Experiment gives undoped MgWO4 (wolframite, monoclinic, P2/c) a band gap of 4.06 eV. According to r²SCAN+rVV10, rhodium replacing tungsten in wolframite-type MgWO4 (1 of 8 replaced) (remark: doubtful) has a calculated widest band gap in the vicinity of the Fermi level of 1.779 eV.

According to r2SCAN meta-GGA, chlorine replacing oxygen (4-fold site) in BaTiAs2O8 (space group P-3) (1 of 24 replaced) has a calculated widest band gap in the vicinity of the Fermi level of 1.791 eV and a calculated E_LUMO − E_HOMO of 0.746 eV.

According to HSE06 hybrid DFT, O substituting for N in Li7AuN2 (space group Cmmm) (1 in 12) has a calculated widest band gap in the vicinity of the Fermi level of 0.367 eV and a calculated E_LUMO − E_HOMO of 0.000 eV.

At the HSE06 hybrid DFT level, In7NP6 (space group Cm) shows a calculated widest band gap in the vicinity of the Fermi level of 0.473 eV and a calculated E_LUMO − E_HOMO of 0.473 eV.

At the DFT (PBEsol) level, ScGa3Al2N6 (scandium gallium aluminum nitride) (space group P-4m2) shows a calculated widest band gap in the vicinity of the Fermi level of 2.347 eV and a calculated E_LUMO − E_HOMO of 2.347 eV.

According to r²SCAN+D3(BJ), Ga substituting for B (site 1 of 2) in BS2 (space group P21/c) (1 in 16) has a calculated widest band gap in the vicinity of the Fermi level of 2.650 eV and a calculated E_LUMO − E_HOMO of 2.650 eV.

According to HSE06 hybrid DFT, S substituting for O in BaCuO6I (space group P312) (2.08% S) has a calculated widest band gap in the vicinity of the Fermi level of 1.762 eV, a calculated E_LUMO − E_HOMO of 1.762 eV, a total spin magnetic moment of the cell of 14 Bohr magnetons and a largest on-site spin moment of 1.086 Bohr magnetons.

At the r²SCAN+D3(BJ) level, selenium replacing bromine in Tl2O2ClBr (space group Pmm2) (1 of 4 replaced) shows a calculated widest band gap in the vicinity of the Fermi level of 0.666 eV and a calculated E_LUMO − E_HOMO of 0.666 eV.

Experiment gives undoped TiS2 (P-3m1) a band gap of 0.2 eV (approximate, degenerate semiconductor). According to HSE06+D3(BJ), germanium replacing titanium in 1T-TiS2 (1 of 9 replaced) has a calculated widest band gap in the vicinity of the Fermi level of 0.331 eV and a calculated E_LUMO − E_HOMO of 0.331 eV.

At the r²SCAN+D3(BJ) level, selenium replacing tin in Sn6SiO8 (space group I-4m2) (1 of 12 replaced) shows a calculated widest band gap in the vicinity of the Fermi level of 1.229 eV and a calculated E_LUMO − E_HOMO of 1.229 eV.

According to DFT-LDA, Ba2HgPSb (space group P-1) has a calculated widest band gap in the vicinity of the Fermi level of 0.206 eV and a calculated E_LUMO − E_HOMO of 0.206 eV.

According to r²SCAN+rVV10, manganese replacing bismuth in Bi2O2Te (space group I4/mmm) (1 of 10 replaced) has a calculated widest band gap in the vicinity of the Fermi level of 0.278 eV and a calculated E_LUMO − E_HOMO of 0.278 eV.